Compound; Symmetry; Method; Result; experimental value
rutile SnO₂; -; r2SCAN meta-GGA; "C33 451.7 GPa; C44 101.0 GPa; Poisson's ratio (Voigt–Reuss–Hill average) 0.299"; C33 449.6 GPa (cassiterite (rutile structure), 298 K), C44 103.7 GPa (single crystal), Poisson's ratio 0.29 (single crystal, Voigt-Reuss-Hill average of ultrasonic elastic constants)
YTlO₃; R32, No. 155; DFT (PBEsol); "C33 160.0 GPa; C44 38.10 GPa; m_h* (harmonic average over directions) 1.926 mₑ"; -
rutile GeO₂; P4₂/mnm, No. 136; r2SCAN meta-GGA; "C33 612.9 GPa; C44 161.3 GPa; Poisson's ratio (Voigt–Reuss–Hill average) 0.265; longitudinal sound velocity v_l (polycrystalline) 8.750 km/s; aggregate shear-wave velocity V_S 4.946 km/s; Debye temperature from elastic constants 775.7 K"; C33 599.4 GPa (single crystal, ultrasonics), C44 161.5 GPa (rutile structure, 298 K), Poisson's ratio 0.256 (rutile, 293 K, Hill average of single-crystal elastic constants, ultrasonic pulse), longitudinal speed of sound 8.56 km/s (rutile, 298 K), transverse speed of sound 4.9 km/s (rutile, 298 K), Debye temperature 773.3 K (rutile, 293 K, from elastic constants, Hill average of single-crystal elastic constants, ultrasonic pulse)
ReSTe; P6₃mc, No. 186; PBE+D3(BJ); "C33 70.33 GPa; C44 21.79 GPa"; -
In₂AlSb₃; I4̄m2, No. 119; DFT (PBEsol); "C33 66.97 GPa; C44 30.16 GPa; Poisson's ratio (Voigt–Reuss–Hill average) 0.283; estimated Vickers hardness (empirical correlation) 3.561 GPa; longitudinal sound velocity v_l (polycrystalline) 3.877 km/s; aggregate shear-wave velocity V_S 2.132 km/s"; -
TiNbRu₄Al₂; P4/mmm, No. 123; DFT (PBEsol); "C33 387.8 GPa; C44 110.7 GPa; Poisson's ratio (Voigt–Reuss–Hill average) 0.299; longitudinal sound velocity v_l (polycrystalline) 6.603 km/s; aggregate shear-wave velocity V_S 3.536 km/s; Debye temperature from elastic constants 487.9 K"; -
KSnSb; P6₃mc, No. 186; r2SCAN meta-GGA; "C33 33.72 GPa; C44 14.51 GPa; Poisson's ratio (Voigt–Reuss–Hill average) 0.242; longitudinal sound velocity v_l (polycrystalline) 3.239 km/s; aggregate shear-wave velocity V_S 1.891 km/s; Debye temperature from elastic constants 187.6 K"; -
MAX-phase Nb₂GaC; -; DFT (PBEsol); "C33 297.0 GPa; C44 145.2 GPa"; -
ilmenite NaSbO3; R-3; DFT (PBE); "C33 83.17 GPa; C44 18.02 GPa; Poisson's ratio (Voigt–Reuss–Hill average) 0.292; longitudinal sound velocity v_l (polycrystalline) 4.995 km/s; aggregate shear-wave velocity V_S 2.707 km/s; Debye temperature from elastic constants 376.4 K"; -
Nb₅S₄; I4/m, No. 87; GFN1-xTB (tight binding); "C33 112.5 GPa; C44 43.64 GPa; Poisson's ratio (Voigt–Reuss–Hill average) 0.286; longitudinal sound velocity v_l (polycrystalline) 4.099 km/s; aggregate shear-wave velocity V_S 2.245 km/s; Debye temperature from elastic constants 287.3 K"; -
In₄TeSeS₂; P3m1, No. 156; DFT-LDA; "C33 42.64 GPa; C44 12.75 GPa; Poisson's ratio (Voigt–Reuss–Hill average) 0.289"; -
Al₃P₂As; P3m1, No. 156; DFT (PBEsol); "C33 157.6 GPa; C44 38.36 GPa"; -
Ga2AlAs2Sb; P3m1; r2SCAN meta-GGA; "C33 137.2 GPa; C44 36.34 GPa; Poisson's ratio (Voigt–Reuss–Hill average) 0.241; estimated Vickers hardness (empirical correlation) 6.218 GPa; longitudinal sound velocity v_l (polycrystalline) 4.971 km/s; aggregate shear-wave velocity V_S 2.904 km/s"; -
LuSi₂TaO₈; I4̄m2, No. 119; DFT-LDA; "C33 514.1 GPa; C44 103.8 GPa; Poisson's ratio (Voigt–Reuss–Hill average) 0.303; longitudinal sound velocity v_l (polycrystalline) 7.378 km/s; aggregate shear-wave velocity V_S 3.925 km/s; Debye temperature from elastic constants 594.2 K"; -
wurtzite BP; -; DFT (PBE); "C33 451.1 GPa; C44 134.6 GPa; Poisson's ratio (Voigt–Reuss–Hill average) 0.124; estimated Vickers hardness (empirical correlation) 24.61 GPa; longitudinal sound velocity v_l (polycrystalline) 11.34 km/s; aggregate shear-wave velocity V_S 7.428 km/s"; "BP (F-43m): Poisson's ratio 0.19; BP (sphalerite, F-43m): microindentation hardness 37 GPa (low-temperature form)"
tetragonal HfO₂; -; vdW-DF-cx; "C33 367.6 GPa; C44 47.78 GPa; Poisson's ratio (Voigt–Reuss–Hill average) 0.318"; HfO2 (phase not stated): Poisson's ratio 0.25 (bulk value)